1. In1 O1 [I4/mmm, no. 139], (101) surface: r²SCAN VBM depth below vacuum 5.3 eV
2. Au2 O7 Se2 [Pba2, no. 32]: r²SCAN+D4 volume 15 A^3/atom; vs observed: volume = 14.18 Å³/atom (diffraction)
3. Cs1 F3 O1 V1 [Pbam, no. 55]: HSE computed direct gap E_g^dir 4.33 eV, computed SOC-corrected band gap 4.32 eV
4. WC-type VN, (11-22) surface: GGA-PBEsol work function Φ 3.4 eV; vs observed: VN (Fm-3m): work function = 3.56 eV
5. Ga2 S3 [C2/c, no. 15]: r²SCAN mass density 4.04 g/cm³, energy relative to competing phases 569 meV/atom, cohesion energy 3.13 eV atom⁻¹; vs observed: Ga2 S3 (Cc): cohesive energy = 3.92 eV per atom (heats of formation); Ga2 S3 (hexagonal): density = 3.7 g/cm³
6. ZnIn2GeN4 [I-42m]: r²SCAN splitting between the lowest and next conduction bands at the conduction band minimum 3.00 eV, closest approach in energy of the top valence band to the next lower band around the VBM 0.00 eV, hole effective mass in the lightest direction 0.94 m_0, hole effective mass in the heaviest direction 1.07 m_0, absolute VBM offset between spin channels 0.00 eV, splitting between the top two valence bands at the VBM 0.00 eV
7. As1 C7 Si4 V20 [Cmm2, no. 35]: r²SCAN volume 11 A^3/atom
8. TlI-type SnS: G0W0 from r²SCAN (with r²SCAN's spin-orbit coupling added) computed minimum direct band gap (G0W0+SOC) 1.16 eV, computed ΔE_g (direct minus fundamental, SOC-corrected G0W0) 0.54 eV
9. Bi1 S2 Sc4 [Cmcm, no. 63]: r²SCAN ΔE_f -1.5 eV atom⁻¹
10. Ge2 Lu2 O7 [C2/m, no. 12], interstitial B: r²SCAN effective volume of one added boron atom -7.6 Å^3, net cell magnetic moment change ΔM for one added B atom 1 μ_B
11. antifluorite Rb2Te: r²SCAN with spin-orbit coupling r2SCAN spin splitting at the valence band maximum 0.000 meV, Rashba parameter at the VBM (r2SCAN) 0.00 eV Å, r2SCAN spin splitting at the conduction band minimum 0.000 meV, r2SCAN Rashba coefficient α_R at the CBM 0.00 eV Å, valley splitting energy at the top of the valence band with the r2SCAN meta-GGA 0.000 meV
12. Dy3 N1 Se3 [Pnma, no. 62], (100) surface: band alignment in G0W0 (on r²SCAN's bands) (remark: 4f levels left out) G0W0 ionization potential 6.04 eV, G0W0 electron affinity 3.68 eV, energy barrier for hole injection from silicon at the most stable face in one-shot GW 0.11 eV, G₀W₀ limiting barrier height for carriers from silicon 0.11 eV, G0W0 electron injection barrier from Si at the most stable facet 0.94 eV
13. Br48 Er7 Na24 Y1 [P-1, no. 2]: r²SCAN+rVV10 mass density 4.13 g/cm³, energy relative to competing phases 7 meV/atom
14. Cl7 Rh1 Se2 [P2_1/c, no. 14], (10-2) surface: r²SCAN+rVV10 (remark: perhaps lowered by a distortion) surface energy per unit area 0.1 J/m²
15. InPS4 [I-4]: r²SCAN+rVV10, without spin-orbit coupling, over all directions CBM effective mass 0.85 m_0
16. Ti3MoC3 [Cmcm], (010) surface: r²SCAN surface energy per unit area 1.7 J/m²
17. Na2 O12 P3 Sn1 Y1 [Cc, no. 9], Si at the P position: r²SCAN, against HSE06's band edges donor energy level below the bottom of the conduction band 4.45 eV
18. In6 Ni4 Y1 [I-42m, no. 121], (101) surface, spin-paired calculation: r²SCAN surface energy per unit area 1.3 J/m²
19. Pd5 Se2 Sn1 [I4/mmm, no. 139]: r²SCAN+rVV10 ΔE_f -0.4 eV atom⁻¹
20. P1 Rb3 S4 [Pnma, no. 62], (101) surface: r²SCAN+rVV10 surface energy per unit area 0.3 J/m²
21. Ag2HgSiTeS3 [Cm], (221) surface: r²SCAN+rVV10 (remark: a learned potential puts a cut that couldn't be used 0.09 J/m² lower) semilocal EA 4.92 eV, semilocal ionization energy 5.55 eV
22. Lu16 O64 Ta1 V15 [I-4m2, no. 119]: r²SCAN ΔE_f -3.3 eV atom⁻¹
23. Os1 Tc1 Ti2 [Fm-3m, no. 225], (211) surface: r²SCAN surface energy per unit area 3.1 J/m²
24. B2 O6 Sr1 Zr1 [R-3, no. 148]: r²SCAN+rVV10 mass density 4.06 g/cm³, energy relative to competing phases 13 meV/atom, cohesion energy 6.97 eV atom⁻¹
25. CaSm2Mo4O16 [C2/c]: HSE (remark: 4f levels left out) computed bandgap energy 5.0 eV
26. Al1 As1 Ga2 Te3 [Cm, no. 8]: r²SCAN+rVV10 ΔE_f -0.4 eV atom⁻¹
27. Ga7AlSb8 [F-43m]: r²SCAN mass density 5.34 g/cm³, energy relative to competing phases 1 meV/atom, cohesion energy 2.98 eV atom⁻¹
28. Al5 Lu3 O12 [Ia-3d, no. 230]: r²SCAN E_surf of the energetically most favourable (001) termination 1.644 J/m²
29. ThCr2Si2-type NdCo2P2: r²SCAN (remark: 4f moments left out; the magnetic order is undecided) net spin moment 0.3 μB per atom
30. B1 Ba1 O5 P1 [P3_221, no. 154]: r²SCAN incompressibility 89 GPa
31. YMnW2O8 [P-1], neutral Mn vacancy: r²SCAN+U M_tot(with vacancy) − M_tot(pristine) 3 μ_B
32. A15 Nb3Os [Pm-3n]: GGA-PBEsol computed bandgap energy 0.0 eV; vs observed: band gap = 0 eV (a metal, no gap)